Calculated properties

Crystal & Space group & Method & Result & experimental value \\
\hline
wurtzite cadmium selenide & - & PW91 & volume 30 Å³ per atom & volume = 28.05 Å³/atom (diffraction) \\
LiAlTi2O6 & Pmm2 & DFT (PBE) & longest distance from Ti to its first shell of neighbours 1.920 Å & - \\